Q: What does DFT-PBEsol give for SnGeSeTe (R3m) (+1.12% shear strain between [0001] and [1-100])?
A: The electron effective mass m* is 0.28 m₀.

Q: What does DFT-PBEsol give for tetragonal PbTiO$_3$ (+1.6% strain along [110], no Poisson relaxation) (remark: without LO-TO splitting)?
A: The highest Γ-point phonon frequency is 657 cm⁻¹.
In the lab, unstrained PbTiO3 (tetragonal, P4mm) shows a highest zone-centre phonon of 794 cm⁻¹ (single crystal, A1(LO3) mode, Raman).

Q: What does r2SCAN+rVV10 give for cubic BiSb (#225) (remark: doubtful: it includes the strain energy of another functional's geometry)?
A: The E − E(P21/m) is 33.75 meV/atom.

Task: estimate the DFT-HSE06 result for tetragonal CdPbO$_2$ (#99).
Answer: calculated E$_g$ (direct) 2.865 eV

Task: estimate the DFT-PBEsol result for InAl2P3 (P3m1) (on the lattice of InAl2As3).
Answer: calculated E$_g$ (direct) 1.194 eV

Q: What does DFT-PBE give for orthorhombic Mn$_2$Co$_2$N (#65) (under uniaxial strain of +1% in the [100] direction) (remark: doubtful)?
A: The DOS spin polarization near E$_F$ is 26.79 %.

Q: What does r2SCAN+rVV10 give for rhombohedral WNb$_3$ (#166) (with the lattice vectors of WMo$_3$)?
A: The N(E) within ~0.2 eV of E$_F$ is 0.945 states/eV per atom and the average band velocity magnitude at E$_F$ is 6.470 10⁵ m/s.

Task: estimate the MACE-MPA-0 (machine-learned potential) result for tetragonal MgSb$_2$O$_6$ (#113).
Answer: incompressibility 142 GPa

Task: estimate the rev-vdW-DF2 result for trigonal WMoSe$_3$Te (#156) (-4.5% strain along [1$\bar{1}$00], no Poisson relaxation).
Answer: calculated E$_g$ (direct) 0.919 eV

Q: What does RPBE give for trigonal Ag$_2$CuBi (#156)?
A: The N(E) within ~0.2 eV of E$_F$ is 0.377 states/eV per atom.

Task: estimate the mBJ result for RbO4Cl (F-43m) (-1.2% biaxial strain in the (001) plane).
Answer: electron effective mass m* 1.09 m₀

Task: estimate the DFT-PBE result for CaF2-type PtGa$_2$.
Answer: lattice parameter a 6.009 Å, density 10.24 g cm⁻³, average nearest-neighbor distance 2.602 Å, shortest Pt–X distance (X in the first shell) 2.602 Å and maximum first-shell bond length around platinum 2.602 Å
Experimentally, PtGa2 (Fm-3m) has a = 5.92 Å (fluorite, 298 K).

Q: What does DFT (LDA) give for trigonal SnGe$_6$Pb (#156) (under biaxial strain of +1.5% in the (0001) plane)?
A: The N(E) within ~0.2 eV of E$_F$ is 0.115 states/eV per atom and the average in-plane stress (σ$_{xx}$ + σ$_{yy}$)/2 (tensile > 0) is 1.765 GPa.

Task: estimate the LAK result for hexagonal MgZn$_2$O$_3$ (#186) (remark: doubtful: it includes the strain energy of another functional's geometry).
Answer: energy per atom referenced to the P3m1-ordered phase with 33% unlike pairs -0.333 meV/atom

Task: estimate the DFT (LDA) result for trigonal Si$_2$CGe (#156) (under biaxial strain of -1% in the (0001) plane).
Answer: N(E) within ~0.4 eV of E$_F$ 0.220 states/eV per atom

Task: estimate the DFT-PBEsol result for Ir.
Answer: incompressibility 387 GPa
Experiment gives it a bulk modulus of 370 GPa (fcc).

Task: estimate the PBE+D3(BJ) result for orthorhombic LiH$_2$N (#56).
Answer: frequency of the lowest Γ-point optical mode (negative values denote imaginary frequencies) 105.4 cm⁻¹, mean high-frequency relative permittivity 2.978 and zero-frequency electronic refractive index (directional average) 1.726

Task: estimate the PBE+D3(BJ) result for rhombohedral Bi2Se3 (R-3m) (-1% biaxial strain in the (0001) plane).
Answer: volume 27.9 A^3/atom
Experimentally, unstrained Bi2Se3 (R-3m) has a volume of 28.38 Å³/atom (diffraction).

Task: estimate the WC result for hexagonal SiSn (#186).
Answer: volume 27.4 A^3/atom

Q: What does DFT-r2SCAN give for monoclinic Rb$_2$NaAgTi$_2$O$_6$ (#5) (under +6.75% shear between [001] and [010]) (remark: doubtful)?
A: The directionally averaged hole effective mass (harmonic mean) is 5.402 m₀.

Task: estimate the DFT-PBE result for rhombohedral In$_2$Ga$_2$AlP$_5$ (#160) (at a pressure of 1.5 GPa).
Answer: directionally averaged hole effective mass (harmonic mean) 0.215 m₀

Task: estimate the rev-vdW-DF2 result for trigonal Ge$_2$Ga$_2$Se$_5$ (#164).
Answer: volume 22.1 A^3/atom

Q: What does SevenNet-l3i5 (machine-learned potential) give for tetragonal Eu$_2$STe (#123)?
A: The formation energy is -1.82 eV/atom.

Task: estimate the HSE06@PBE result for orthorhombic GeF$_2$ (#19) (under uniaxial strain of +3% in the [001] direction).
Answer: calculated band-gap energy 5.17 eV